DFT results

formula & space group & case & observed & theory & remark & result \\
\hline
SrHoNiH₅ & Pbcm, No. 57 & - & - & r²SCAN & 4f moments left out & magnetic moment per atom 0.00 μB per atom \\
Ga₂Al₃Ge₁₀P₅ & Pmm2, No. 25 & temperature: 300 & - & HSE06 & - & c-axis κl at T = 300 K obtained by solving the BTE at the HSE06 level 25.18 W/m-K; relative increase in HSE06 κph at T = 300 K with all elements monoisotopic 6.4 % \\
Y₂GaSbO₇ & Imma, No. 74 & wavelength: 248, thickness: 2000, diameter: 50, bias: 3, gap: HSE06, bands: semilocal, shift: -0.8 & - & AMSET (on r2SCAN's bands) & with an input set by hand & μn (photodiode) 62.0 cm² V⁻¹ s⁻¹; hole drift mobility in the photodiode 7.8 cm² V⁻¹ s⁻¹ \\
K₂ZnSb & R3m, No. 160 & - & - & r2SCAN, for the best-conducting or the mean polarisation & - & photon energy at which the interband ε2 reaches 1 for the best-conducting or the mean polarization 0.61 eV \\
MgBe₃Te₄ & Pmn2₁, No. 31 & carriers: holes & - & full matrix elements in PBEsol, on HSE06's bands & - & hole mobility μh (full matrix elements) 260 cm² V⁻¹ s⁻¹ \\
Ge₂VO₆ & P4₂/mnm, No. 136 & temperature: 300 & - & Boltzmann equation in PET-OMat, on a structure that the potential relaxed and DFT didn't & - & relative coherence contribution to the lattice thermal conductivity at 300 K (BTE, machine-learned potential) 3.33 %; MLIP-BTE ratio of four-phonon to total scattering for heat-conducting modes at T = 300 K 3.7 %; mean free path above which phonons carry half of the heat at 300 K (Boltzmann transport, machine-learned potential) 46.0 nm; a-axis lattice thermal conductivity at 300 K (BTE, machine-learned potential) 19.89 W/m-K; MLIP-based phonon thermal conductivity in the b direction at 300 K from Boltzmann transport theory 19.89 W/m-K; c-axis phonon thermal conductivity κph at T = 300 K (Boltzmann transport equation, MLFF) 24.27 W/m-K \\
Na₄CaFe₃(PO₄)₄ & P-1, No. 2 & - & - & r2SCAN+U, with HSE06's ε∞ & - & static dielectric constant 11.7 \\
Y₃GaTe₆(131) & Cmc2₁, No. 36 & - & - & r²SCAN & - & specific surface energy 0.43 J/m2 \\
AgNiCoPdO4 & P2/m & - & - & r²SCAN & - & computed band gap 0.00 eV \\
GaAlN₂(11-23) & R3m, No. 160 & - & - & r²SCAN & may be polar & specific surface energy 2.81 J/m2 \\
MgCdSn₂O₆ & R3, No. 146 & temperature: 300, bands: hse06, carriers: electrons, doping: 19 & - & AMSET (r2SCAN's bands fitted to HSE06's, with spin-orbit coupling) & - & electron mobility at 300 K (AMSET) 197 cm² V⁻¹ s⁻¹; electron mobility μe at 300 K along the second-highest-mobility axis (AMSET) 206 cm² V⁻¹ s⁻¹; ratio of POP to total scattering rate for electrons in the pristine crystal at T = 300 K 95 %; intrinsic electron–polar-phonon scattering rate at 300 K 30.8 per ps; μn from AMSET at 300 K and 10¹⁹ electrons/cm³ 146 cm² V⁻¹ s⁻¹; electrical conductivity at an electron concentration of 10¹⁹ cm⁻³ and 300 K (AMSET) 233 S/cm \\
GeSiB₃₈As₃₈(1-100) & P1, No. 1 & - & - & r²SCAN & may be polar & specific surface energy 1.58 J/m2 \\
MgSnSb₂ & I-42d, No. 122 & - & - & r2SCAN+rVV10 & - & bulk elastic modulus 42 GPa \\
Na₂AgAl₄Ge₂ & I4/mmm, No. 139 & - & - & r²SCAN & - & volume per atom 20.1 Å3/atom \\
Cu₃As & Pmmn, No. 59 & - & Cu3As (P-3c1): volume = 13.48 Å³/atom (diffraction) & r2SCAN, at 300 K with vibrations & - & r2SCAN volume at 300 K including vibrational effects 13.12 Å3/atom \\
RhIrS₃ & R-3, No. 148 & temperature: 600, carriers: electrons, doping: 19 & - & strained cells' stresses (r2SCAN+rVV10) & - & longitudinal elastic constant supplied to AMSET 290 GPa \\
Ni₂GaAs & Pmn2₁, No. 31 & - & - & GGA-PBEsol & - & magnetic moment per atom 0.00 μB per atom \\
ZrN & P6₃/mmc, No. 194 & spin-orbit: if heavy & - & phonons alone in r2SCAN, at 300 K & - & resistivity due to phonon scattering at 300 K, calculated with the r2SCAN functional and any correction for spin-orbit interaction 31.19 micro-ohm cm; r2SCAN electron mean free path at 300 K, including any spin-orbit correction 17.5 nm \\
CsAl₃SnSb₂ & Ama2, No. 40 & - & - & r²SCAN & - & magnetic moment per atom 0.00 μB per atom \\
orthorhombic SrPbO₃ & Pnma, No. 62 & - & - & r²SCAN & without LO-TO splitting & highest-frequency Γ mode without LO–TO splitting 593 cm⁻¹ \\
InGeAsS & R3m & donors: 5, acceptors: 5, bias: 0.3 & - & Kwant, on bands from HSE06 with spin-orbit coupling & - & tunneling current density at 0.3 V reverse bias 4.6 log₁₀ of A/cm²; tunnelling resistance at zero bias -3.7 log₁₀ of Ω cm²; peak tunnelling current density under forward bias 1.7 log₁₀ of A/cm² \\
Ti2InP & P63/mmc & (10-10) surface & - & r²SCAN & - & WF 4.09 eV \\
LaLuSc₂O₆ & Pmc2₁, No. 26 & - & - & DD-RSH-CAM with spin-orbit coupling & - & computed band gap 7.48 eV \\
Fe₃Ga₂Si₃ & P-1, No. 2 & - & - & r²SCAN & - & rigidity modulus 118 GPa; elastic modulus 283 GPa \\
Mg2PdSb & Fm-3m & - & - & r²SCAN & - & volume per atom 19.4 Å3/atom \\
Zn₂AuAlTe₄(001) & I-42m, No. 121 & - & - & r2SCAN+rVV10 & - & specific surface energy 0.49 J/m2 \\
AgFe₂Se₃ & Pnma, No. 62 & - & - & Meep, on r2SCAN with the gap of HSE06 & - & WGP ER (λ = 193 nm) 35.3 dB; wire-grid transmittance T at λ = 193 nm 30 % \\
HoMg2S3 & P-3m1 & - & - & r2SCAN+rVV10 & - & density 4.64 g cm⁻³; formation energy with respect to competing phases 72 meV per atom; density of states at the Fermi level 0.19 per eV per atom \\
Pd₇Se₂ & P2₁/c, No. 14 & - & - & r²SCAN & - & bulk elastic modulus 145 GPa \\
YBi₇Mo₄O₂₄(13-1) & P1, No. 1 & - & - & r²SCAN & - & specific surface energy 0.53 J/m2 \\
Nd₃O₄F & R-3m, No. 166 & - & - & r²SCAN & 4f moments left out & magnetic moment per atom 0.00 μB per atom \\
CsB₂AsO₆ & Pna2₁, No. 33 & - & - & r²SCAN & - & magnetic moment per atom 0.00 μB per atom \\